Calculated properties

compound & symmetry & method & result & experiment \\
\hline
yttrium platinum antimonide & No. 216 & r²SCAN+rVV10 & theoretical density 9.55 g/cm^3; energy relative to competing phases -168 meV/atom; E$_{coh}$ per atom 5.76 eV/atom & - \\
Cs3LaBr6 & P21/c & r2SCAN meta-GGA & net magnetization 0.00 Bohr magnetons per atom & - \\
Zn$_{3}$BeSe$_{4}$ & No. 215 & HSE06 hybrid DFT & cell volume per atom 21.5 Å3/atom & - \\
strontium carbonate & No. 155 & PET-MAD, harmonic (on a structure that the potential relaxed and DFT didn't) & MLIP-predicted lowest ω$_{opt}$(Γ) (< 0 if imaginary) 23 cm⁻¹; highest Γ-point phonon frequency without LO-TO splitting (machine-learning potential) 1389 cm⁻¹; lowest phonon frequency at cell-doubling wavevectors from a machine-learning potential (negative if imaginary) -66 cm⁻¹; largest imaginary phonon frequency from a machine-learning potential (given as negative, 0 if none) -66 cm⁻¹; maximum phonon frequency (machine-learning potential) 1495 cm⁻¹ & SrCO3 (Pnma): highest zone-centre phonon = 1546 cm⁻¹ (298 K, Raman spectroscopy) \\